DFT results

With DFT-PBEsol, we obtain for 4H-ZnSe (P63mc) (+1.2% biaxial strain in the (0001) plane) a lowest optical phonon frequency at Γ (imaginary shown as negative) of 41.98 1/cm. With DFT-PBE, we obtain for LaLuAl2O6 (P-3m1) a lowest optical phonon frequency at Γ (imaginary shown as negative) of 83.74 1/cm. With MACE-MPA-0 (machine-learned potential), we obtain for PbCaFeBiO6 (F-43m) a lowest optical phonon frequency at Γ (imaginary shown as negative) of -212.8 1/cm. Calculations on rhombohedral BaTiO3 (R3m) with RPBE yield a lowest optical phonon frequency at Γ (imaginary shown as negative) of 136.6 1/cm, an average electronic part of the relative permittivity of 5.166, a n∞ (orientational average) of 2.273 and a birefringence (ne − no) of -0.178. Measurements on BaTiO3 (P4mm) find an electronic permittivity of 5.8 (square of refractive index). Measurements on BaTiO3 (perovskite) find a refractive index of 2.4 (single crystal, n0). Measurements on BaTiO3 (tetragonal, P4mm) find a size of the birefringence of 0.055 (single crystal, at 589 nm, 298 K). Calculations on Ti3WSi4 (Pmmm) with DFT-PBE yield a lowest optical phonon frequency at Γ (imaginary shown as negative) of 46.95 1/cm. With optB88-vdW, we obtain for InTe (C2/m) (on the lattice of InSe) a lowest optical phonon frequency at Γ (imaginary shown as negative) of 38.38 1/cm. With Tersoff (force field), we obtain for wurtzite GaAs (P63mc) (-1.2% biaxial strain in the (0001) plane) a lowest optical phonon frequency at Γ (imaginary shown as negative) of 92.11 1/cm. With rigid-ion Morse (force field), we obtain for ordered Zr0.25Ti0.75O2 (P2/m) a lowest optical phonon frequency at Γ (imaginary shown as negative) of 163.5 1/cm. With SevenNet-l3i5 (machine-learned potential), we obtain for InScO3 (Pm-3m) a lowest optical phonon frequency at Γ (imaginary shown as negative) of -214.1 1/cm. Calculations on ordered Rb0.5Li0.5TaO3 (R3m) with SevenNet-l3i5 (machine-learned potential) yield a lowest optical phonon frequency at Γ (imaginary shown as negative) of 62.40 1/cm. Calculations on Li2PdCd (Fm-3m) (on the lattice of Li2PdAg) with DFT (LDA) yield a lowest optical phonon frequency at Γ (imaginary shown as negative) of 127.7 1/cm. With DFT-PBE, we obtain for NaHgP (P4/nmm) a lowest optical phonon frequency at Γ (imaginary shown as negative) of 34.60 1/cm. With PET-OMAD-S (machine-learned potential), we obtain for VTa2NbC4 (Pmm2) a lowest optical phonon frequency at Γ (imaginary shown as negative) of 75.13 1/cm. With PET-OMAD-S (machine-learned potential), we obtain for ordered Pd2Ge0.5Si0.5 (P-6) a lowest optical phonon frequency at Γ (imaginary shown as negative) of 60.37 1/cm. Calculations on rutile GeO2 (P42/mnm) (-1.5% biaxial strain in the (001) plane) with DFT-PBE yield a lowest optical phonon frequency at Γ (imaginary shown as negative) of 148.1 1/cm, an average electronic part of the relative permittivity of 4.496 and a n∞ (orientational average) of 2.120. In the lab, unstrained GeO2 (P42/mnm) shows an electronic permittivity of 4.4 (along c). In the lab, unstrained GeO2 (tetragonal, rutile, P42/mnm) shows a refractive index of 2.05. With Buckingham (force field), we obtain for TiO2(B) (C2/m) (at 4 GPa) a lowest optical phonon frequency at Γ (imaginary shown as negative) of 152.6 1/cm.